Formula & Symmetry & Case & Functional & Result & measured \\
\hline
Mo1 N2 Zr1 & R-3m & - & r²SCAN & average DOS within approximately ±0.2 eV of the Fermi level 0.497 states/eV per atom; mean magnitude of the group velocity on the Fermi surface 4.918 10⁵ m/s & - \\
Hf1 O4 Zr1 & I-4m2 & +1.5% biaxial strain in the (001) plane & GW (G0W0 from PBE) & calculated electronic band gap 5.69 eV & - \\
Ni6Si2Ge & P-6 & - & r²SCAN & average DOS within approximately ±0.2 eV of the Fermi level 0.289 states/eV per atom & - \\
alpha-quartz SiO2 & P3121 & - & PET-OMat-S (machine-learned potential) & cell volume per atom 13.3 Å³ per atom & volume 12.62 Å³/atom (diffraction) \\